Computed values

r2SCAN run on monoclinic Hf2TiN3 [P21/m], substitutional oxygen impurity at the nitrogen site (next to 5 Hf and 1 Ti), 1 in every 12 substituted finished: density of states within about 0.4 eV of the Fermi level = 0.352 states/eV per atom
HSE03 run on orthorhombic Nb11Mo [Cmmm] finished: calculated band gap = 0.0 eV
r2SCAN run on CaCuAl [Pnma], (100) surface, 7.0 Å film finished: mean distance to the nearest neighbour = 2.588 Å, distance between the film's outermost nuclei = 6.019 Å, shortest distance between two atoms = 2.388 Å
PBEsol run on CuGaW2O8 [C2/c], N substituting for O (next to 1 Cu and 2 W), 1 in 32 finished: calculated widest gap near the Fermi level = 0.973 eV, calculated gap between filled and empty levels = 0.000 eV
MACE-MPA-0 (machine-learned potential) run on hexagonal titanium diboride, substitutional germanium impurity at the titanium site, 1 in every 8 substituted finished: substitution energy = 6.5 eV
HISS run on roterbärite (CuPdBiSe3), (010) slab, 7.9 Å thin film finished: ionization energy = 5.9 eV
LDA run on trigonal K3NaP2O6F2 [P-3m1], neutral native phosphorus interstitial, 42-atom cell, μi = μi(pure element) (remark: doubtful: it includes the strain energy of another functional's geometry) finished: formation energy = 3.6 eV
PBEsol run on tetragonal Ca5Au4In [P4/mmm] finished: density of states within about 0.2 eV of the Fermi level = 0.592 states/eV per atom, shear modulus (Hill average) = 22.71 GPa, Young's modulus (Hill average) = 59.59 GPa, elastic constant C11 = 71.16 GPa, elastic constant C12 = 45.45 GPa, elastic constant C13 = 42.22 GPa
PET-OMAD-S (machine-learned potential) run on orthorhombic Ag2SnSTe2 [Cmc21] finished: shear modulus (Hill average) = 12.49 GPa, Young's modulus (Hill average) = 34.31 GPa, Poisson's ratio (Hill average) = 0.373, longitudinal speed of sound in a polycrystal = 3.229 km/s, transverse speed of sound in a polycrystal = 1.453 km/s, elastic Debye temperature = 158.7 K
PBEsol+DMFT run on orthorhombic Ti2NbAl3 [Cmmm] finished: largest lasting moment of a d shell in the paramagnet = 0.230 μB, largest instantaneous moment of a d shell = 1.725 μB
r2SCAN run on orthorhombic Ni5Al [Cmmm], substitutional copper impurity at the nickel site (site 2 of 3), 1 in every 30 substituted finished: lattice constant a = 3.525 Å, lattice constant b = 10.52 Å, lattice constant c = 3.507 Å, mean distance from the doped site to its 12 nearest neighbours = 2.493 Å, change in volume per atom = 0.247 %
PBEsol run on Ir2CoNi [I-4m2], (100) surface, 5.4 Å film finished: work function = 5.3 eV
MACE-MPA-0 (machine-learned potential) run on monoclinic CsZnI3 [C2/m] finished: lowest optical phonon at the zone centre (negative if imaginary) = 14.44 cm⁻¹
r2SCAN run on rhombohedral Au5Sn [R32] (remark: doubtful: two programs disagree under PBEsol) finished: refractive index at 193 nm = 1.492
PBEsol run on tetragonal Pt7Ga2Sn [I4/mmm] finished: bulk modulus = 207 GPa
PBEsol run on orthorhombic La3As2S [Immm] finished: density of states within about 0.2 eV of the Fermi level = 0.306 states/eV per atom, shear modulus (Hill average) = 43.81 GPa, Young's modulus (Hill average) = 110.5 GPa, Poisson's ratio (Hill average) = 0.261, longitudinal speed of sound in a polycrystal = 4.713 km/s, transverse speed of sound in a polycrystal = 2.682 km/s
r2SCAN run on triclinic Cs2GeSe4 [P-1], neutral cesium-site vacancy (site 1 of 2), calculated in a cell of 28 atoms finished: mean outward shift of the defect site's first shell of neighbours = 0.033 Å, largest shift of a host atom = 0.201 Å
r2SCAN run on Ti2CF2, neutral fluorine-site vacancy in a sheet, 45-atom cell, μi = μi(pure element) finished: formation energy = 5.8 eV
HSE03 run on monoclinic InGaSe3 [C2/m], ultrathin sheet, number of layers: 1 finished: calculated band gap = 2.0 eV
SG4 run on rhombohedral Sr2PtAl [R3m], neutral native strontium interstitial, 28-atom cell, μi = μi(pure element) (remark: doubtful: it includes the strain energy of another functional's geometry) finished: formation energy = 1.5 eV
revTPSS run on Be2GeSiP4 [I-4], Sn substituting for P, 1 in 16 (remark: doubtful: it includes the strain energy of another functional's geometry) finished: substitution energy = 2.2 eV
HSE06 run on MgCoNi2C [P4/mmm], neutral Co-on-Mg antisite, 30-atom cell finished: density of states within about 0.4 eV of the Fermi level = 0.143 states/eV per atom, spin polarisation near the Fermi level = 3.74 %, net spin moment of the cell = 8.89 μB, largest spin moment on one atom = 2.395 μB
HSE06 run on monoclinic Ag8Zn2Ga [C2/m], (001) slab, 12.2 Å thin film finished: work function = 4.0 eV
PBEsol run on tetragonal Mg5Ag4Cu [P4/mmm], substitutional indium impurity at the silver site (8-fold site), 1 in every 16 substituted (remark: doubtful) finished: substitution energy = 0.4 eV
r2SCAN run on trigonal Pt4Cu2Al9 [P3m1], neutral platinum-site vacancy (site 3 of 4), calculated in a cell of 45 atoms finished: density of states within about 0.4 eV of the Fermi level = 0.203 states/eV per atom
PBEsol run on Ti2CoCu [P4mm] finished: density of states within about 0.4 eV of the Fermi level = 1.073 states/eV per atom, spin polarisation near the Fermi level = -14.49 %, largest spin moment on one atom = 0.670 μB
HISS run on monoclinic HfZr5Al6 [C2/m], dopant pair: middle finished: density of states within about 0.4 eV of the Fermi level = 0.477 states/eV per atom
r2SCAN run on cubic TaCoGe [F-43m], substitutional iridium impurity at the cobalt site, 1 in every 8 substituted finished: lattice constant a = 5.708 Å, mean distance from the doped site to its 8 nearest neighbours = 2.546 Å, change in volume per atom = 2.388 %
HSE06 run on CaSnO3 [R-3], Pb substituting for Sn, 1 in 8 finished: calculated widest gap near the Fermi level = 4.256 eV, calculated gap between filled and empty levels = 4.256 eV; vs expt.: undoped CaSnO3 (R-3): band gap 4.4 eV (powder, optical absorption)
r2SCAN run on trigonal PdNiAuIn2 [P3m1] finished: density of states within about 0.4 eV of the Fermi level = 0.457 states/eV per atom
r2SCAN run on monoclinic Zr2Mo3Si4 [P21/c] finished: lattice constant a = 6.700 Å, lattice constant b = 6.739 Å, lattice constant c = 6.595 Å
rVV10 run on hexagonal Fe2Ga2S5 [P63/mmc], ultrathin sheet, 2L (remark: not the ground state) finished: cleavage energy = -0.6 J/m²